First-principles data

GGA-PBEsol run on B3 magnesium sulphide finished: bulk modulus = 57 GPa; vs experimental value: MgS (Fm-3m): bulk modulus = 78.9 GPa (powder, high-pressure equation of state)
PET-OMat-S (machine-learned potential) run on CoCu2Ni2 (space group R-3m, #166) finished: bulk modulus = 173 GPa
HSE run on Mo2SSe3, nanosheet (remark: doubtful) finished: ionization energy = 5.7 eV
PET-OMAD-S (machine-learned potential) run on Au2ClBr (space group P4/mmm) finished: energy of formation = 0.4 eV/atom
r2SCAN+D3(BJ) run on S3SeSn2 (space group Cm, #8), at 3 GPa finished: hole mass (harmonic mean over directions) = 1.002 m_e
GGA-PBE run on HfTiMoS6, sheet finished: density of states within about 0.2 eV of the Fermi level = 0.460 states/eV per atom, spin polarisation near the Fermi level = 31.52 %, largest spin moment on one atom = 1.124 μB
r²SCAN run on Sr3ScFeO6 (space group R-3c) finished: net moment = 0.0 μB/atom
HSE06@PBE run on cubic LaAlO3 (space group Pm-3m), +1% biaxial strain in the (111) plane finished: theoretical band gap = 5.1 eV; vs experimental value: unstrained LaAlO3 (R-3c): band gap = 5.6 eV (single crystal, optical measurement)
GGA-PBE run on GeMg2O6Sn (space group R3, #146), uniaxial [11-20] strain of +2% finished: mean transverse strain = -0.530 %
PET-MAD-S 1.6 (machine-learned potential) run on CPTiW (space group P-6m2, #187) finished: elastic constant C44 = 183.2 GPa
GGA-PBEsol run on CdO2Zn (space group R3m, #160), +2.25% [11-20]/[0001] shear strain finished: mean distance to the nearest neighbour = 2.017 Å, shortest distance from Zn to its first shell of neighbours = 1.937 Å, longest distance from Zn to its first shell of neighbours = 2.033 Å
r²SCAN run on C2ISc3 (space group P-3m1, #164) finished: mean electron mass = 0.50 m_e
GGA-PBEsol run on AlRhRuTa (space group P4mm, #99) finished: bulk modulus = 235 GPa
PET-OMat-S (machine-learned potential) run on HgTe3Zn2 (space group Imm2, #44) finished: shear modulus (Hill average) = 18.65 GPa, Young's modulus (Hill average) = 48.20 GPa, Poisson's ratio (Hill average) = 0.292, longitudinal speed of sound in a polycrystal = 3.196 km/s, transverse speed of sound in a polycrystal = 1.731 km/s, elastic Debye temperature = 181.6 K
r²SCAN run on Pb2SSe (space group P3m1, #156) finished: elastic constant C11 = 53.85 GPa, elastic constant C12 = 57.98 GPa, elastic constant C13 = 10.52 GPa, elastic constant C33 = 67.99 GPa, elastic constant C44 = 12.66 GPa
SevenNet-0 (machine-learned potential) run on CdPbSSe (space group R3m, #160) finished: bulk modulus = 57 GPa